DFT results

YScSe2 [R3m] / r²SCAN / volume 22.4 Å3/atom
tetragonal O2Pr2Te [I4/mmm, tetragonal] / r²SCAN / B/G 2.04 / compressional wave velocity 4.34 km/s / S-wave velocity V_S 2.36 km/s / Debye-averaged speed of sound 2.63 km/s / T_D 280 K / κ_L,min 0.64 W/mK
cubic NTiZr3 [Pm-3m, cubic] / r²SCAN / imaginary part of the interband dielectric function at 3 eV 16 / imaginary part of the interband dielectric function at 5 eV 6.5
tetragonal InRuSn [P4/nmm, tetragonal] / r²SCAN / electronic density of states N(E_F) with SO coupling 0.29 per eV per atom
monoclinic BaGeSe3 [P21/c, monoclinic] / r²SCAN+rVV10 / electron density-of-states effective mass 2.9 m_e / effective density of states in the conduction band at 300 K 1.2e+20 cm⁻³ / ΔE to next CB 0.06 eV / hole eff. mass 1.1 m_e / m_dh* 2.6 m_e / effective density of states in the valence band at 300 K 1e+20 cm⁻³
tetragonal CoRuSc4 [I422, tetragonal] / r²SCAN / magnetic moment per atom 0.00 μB per atom
tetragonal AlF4Tl [P4/mmm, tetragonal] / r²SCAN / non-SOC r2SCAN band gap 4.75 eV
monoclinic F11Hf2NaZn [C2/m, monoclinic] / r²SCAN / energy separation between the two highest valence bands 0.11 eV
C2H2KN9 [P21/c] / r²SCAN+rVV10 / electron density-of-states effective mass 21 m_e / effective density of states in the conduction band at 300 K 2.4e+21 cm⁻³ / ΔE to next CB 0.00 eV / hole eff. mass 4.7 m_e / m_dh* 7.1 m_e / effective density of states in the valence band at 300 K 4.7e+20 cm⁻³
Cs2Zn3RhF12 [R-3m] / r²SCAN / volume 16.0 Å3/atom
orthorhombic FePd3 [Pmmn, orthorhombic] / r²SCAN / relative change in magnetic moment per unit volumetric strain, (dM/M)/(dV/V) 0.14 / B 184 GPa; vs experimental value: FePd3 (atomically ordered cubic (Cu3Au type), Pm-3m): bulk modulus 188 GPa (single crystal, high-pressure single-crystal neutron diffraction)
trigonal AcO6PtPu [P-31c, trigonal] / r²SCAN / Pu local moment 2.86 Bohr magnetons / O local moment -0.05 Bohr magnetons